Simulation summary

DFT-PBE run on Mg3S2Te (P31m) finished: theoretical band gap = 2.32 eV
DFT-PBEsol run on CGeSi₄ (Imm2, no. 44), neutral Si-site vacancy (site 1 of 4), 30-atom cell, from the pure elements finished: defect formation enthalpy ΔH_f = 0.84 eV
DFT-r2SCAN run on Ge₂Sb₂Sc₂Se₅Te₃ (Pm, no. 6) (remark: doubtful) finished: DOS within ~0.4 eV of E_F = 0.092 states/eV per atom
optB86b-vdW run on ordered Si₀.₅Ge₀.₃₇₅Sn₀.₁₂₅ (P3m1, no. 156) finished: DOS within ~0.4 eV of E_F = 0.106 states/eV per atom
DFT-r2SCAN run on Li-Ag-Sn compound Li₂AgSn (F-43m, no. 216), Mg at the Ag position, 1 in 8 finished: unit-cell edge length a = 6.563 Å, average distance from the impurity site to the 8 nearest atoms = 2.918 Å, relative change in mean atomic volume = 1.331 %
DFT-PBE run on monoclinic C₅Nb₆(110) surface, 13.6 Å film finished: ⟨d_NN⟩ = 2.109 Å, geometric slab thickness excluding atomic radii = 12.58 Å, shortest interatomic contact = 2.030 Å
DFT-r2SCAN run on H-BLaO₃(010) surface (P2₁/m, no. 11), 7.7 Å film (remark: doubtful: it includes the strain energy of another functional's geometry) finished: surface formation energy = 1.18 J m⁻²
DFT-r2SCAN run on LaPd₂Sb₂ (lanthanum palladium antimonide) (P4/nmm, no. 129), (100)-oriented surface, 9.3 Å film finished: ⟨d_NN⟩ = 2.731 Å, geometric slab thickness excluding atomic radii = 7.675 Å, shortest interatomic contact = 2.581 Å
DFT (LDA) run on LiBi (P4/mmm), (110) surface, 9.4 Å film finished: theoretical band gap = 0.00 eV; vs observed: bulk LiBi (P4/mmm): band gap 0 eV (a metal, no gap)
DFT-PBE run on HfSSe, nanosheet finished: valence band maximum below the vacuum level = 5.87 eV
DFT-PBE run on ordered Cd₀.₅Zn₀.₅(11-20) surface (P-6m2, no. 187), 5.8 Å film finished: work function φ = 3.75 eV
DFT-PBE run on Ge₂Si(100) surface (C2/m, no. 12), 11.9 Å film, hydrogen-capped (remark: doubtful: it includes the strain energy of another functional's geometry) finished: E_surf with the bulk solid and H₂ molecules as reference states = 0.268 J m⁻²
DFT-PBEsol run on IrCoSi₂ (iridium cobalt silicide) (P2₁, no. 4) finished: wavenumber of the lowest-lying optical phonon at the Brillouin zone centre (negative if imaginary) = 114.3 cm^-1
PBE+D3(BJ) run on ordered InTe₀.₅Se₀.₅ (R3m, no. 160) (remark: without LO-TO splitting) finished: highest-frequency Γ mode without LO–TO splitting = 209 cm^-1
DFT (LDA) run on Y₂Sc₂Si₃ (yttrium scandium silicide) (P-6m2, no. 187) finished: DOS within ~0.4 eV of E_F = 0.572 states/eV per atom
MS2 run on LiC₆ (lithium carbide) (P6/mmm, no. 191), (10-10)-oriented surface, 3.7 Å film (remark: doubtful: it includes the strain energy of another functional's geometry) finished: surface formation energy = 3.90 J m⁻²
DFT-PBEsol run on AsCd₂I(11-20) surface (R3m, no. 160), 9.0 Å film finished: E_vac − E_CBM = 4.00 eV
revPBE run on B2 MnNi(110) surface, 12.2 Å film finished: work function φ = 4.27 eV
DFT-PBEsol run on TaP (tantalum phosphide) (P-6m2, no. 187), (11-20)-oriented surface, 10.0 Å film finished: work function φ = 3.94 eV
DFT (LDA) run on PbSi2Ge3 (I-4m2), (100) surface, 8.2 Å film (remark: doubtful: it includes the strain energy of another functional's geometry) finished: surface formation energy = 0.88 J m⁻²
DFT-PBE run on ordered Si₀.₅Ge₀.₅O₂ (C222₁, no. 20) finished: Γ-point frequency of the computational cell's topmost phonon branch = 1078 cm^-1, energy of mixing ΔE_mix (reference states: GeO₂ and SiO₂, both in space group P41212) = 15.12 meV per atom
PET-MAD-S 1.6 (machine-learned potential) run on ordered Ge₁.₅Sn₁.₅N₄ (P-6, no. 174) finished: arithmetic mean of the Voigt and Reuss shear moduli = 54.04 GPa, Hill Young's modulus E_H = 139.7 GPa, C11 = 174.9 GPa, C12 = 90.03 GPa, C13 = 48.81 GPa, C33 = 294.8 GPa
DFT-r2SCAN run on ordered Hf₀.₈Zr₀.₂N (Immm, no. 71) finished: unit-cell edge length a = 3.199 Å, lattice parameter b = 4.527 Å, c = 16.02 Å, ρ_calc = 12.53 g/cc, ⟨d_NN⟩ = 2.244 Å, N–neighbour distance averaged over the 6 closest atoms = 2.264 Å
DFT (LDA) run on ordered ZnS₀.₅Se₀.₅ (R3m, no. 160) finished: theoretical band gap = 1.39 eV
GLLB-SC run on Sn3GeI8 (R-3m) finished: theoretical band gap = 2.74 eV
DFT-r2SCAN run on RuIr5 (C2/m), (100) surface, 8.8 Å film finished: DOS within ~0.2 eV of E_F = 0.819 states/eV per atom
DFT-PBEsol run on YSc₃InN₅ (yttrium scandium indium nitride) (I4mm, no. 107) finished: unit-cell edge length a = 3.257 Å, c = 22.91 Å, ρ_calc = 5.586 g/cc, ⟨d_NN⟩ = 2.232 Å, shortest interatomic contact = 2.156 Å
DFT-PBEsol run on ordered Si₀.₅Ge₀.₅ (Cm, no. 8), neutral Si-site vacancy (site 6 of 6), 36-atom cell, Ge-rich finished: defect formation enthalpy ΔH_f = 3.27 eV
rev-vdW-DF2 run on Sb3GaSe4Te2 (Cm), sheet, 1 layer (remark: doubtful) finished: valence band maximum below the vacuum level = 5.06 eV
DFT-r2SCAN run on Ni-Al compound Ni₃Al₄ (C2/m, no. 12), Pd at the Ni position (next to 10 Al and 2 Ni), 8.33% Pd finished: DOS within ~0.4 eV of E_F = 0.247 states/eV per atom
r2SCAN+D3(BJ) run on Ge₂N₈Si₂SnZr (Pm, no. 6), Sb at the Ge position (site 1 of 2), 1 in 6 (remark: doubtful: it includes the strain energy of another functional's geometry) finished: ΔE_sub = 3.12 eV
DFT-PBEsol run on CaAlAs (calcium aluminum arsenide) (P3m1, no. 156), neutral Al-site vacancy, 27-atom cell finished: DOS within ~0.4 eV of E_F = 0.177 states/eV per atom